Simulation summary

| crystal | symmetry | system | functional | remark | result | lab value |
|---|---|---|---|---|---|---|
| B$_{5}$N$_{2}$P$_{2}$As | I$\bar{4}$m2, No. 119 | uniaxial [001] strain of -2% | MACE-MPA-0 (machine-learned potential) | - | elastic strain energy 2.120 meV atom⁻¹; tension-positive uniaxial stress -3.548 GPa | - |
| barium lead tin sulfide (Ba$_{2}$Pb$_{3}$SnS$_{6}$) | C2, No. 5 | - | TASK | doubtful | hole conductivity effective mass (directional harmonic mean) 0.510 mₑ | - |
| hafnium zirconium titanium nitride (HfZrTi$_{2}$N$_{2}$) | Pm, No. 6 | - | GGA-PBEsol | - | polycrystalline longitudinal elastic wave velocity v$_{l}$ 6.522 km s⁻¹; transverse wave speed c$_{T}$ in a polycrystalline solid 3.593 km s⁻¹; Debye temperature from elastic wave velocities 497.9 K | - |
| intermetallic BaSn$_{2}$ | Fd$\bar{3}$m, No. 227 | - | r²SCAN | - | mean atomic volume 32.1 Å^3/atom | BaSn2 (P-3m1): volume = 34.65 Å³/atom (293 K, diffraction) |